MS-PBEl predicts that AlFe₂B₂ MAB phase (uniaxial strain ∥ [100]: +2.4%) has a net spin moment of 0.6 μB/atom. Experimentally, unstrained AlFe2B2 (Cmmm) has a saturation moment per atom of 0.48 μB (2 K, saturation magnetisation).

mBJ predicts that RuSn₂ZrBa₄O₁₂ (No. 166) has a net spin moment of 0.1 μB/atom.

HSE03 gives SnPu₃ (No. 99) a net spin moment of 0.0 μB/atom.

DFT (r2SCAN) gives GdSn3 (P4/mmm) (-1% uniaxial strain along [110]) a net spin moment of 0.0 μB/atom.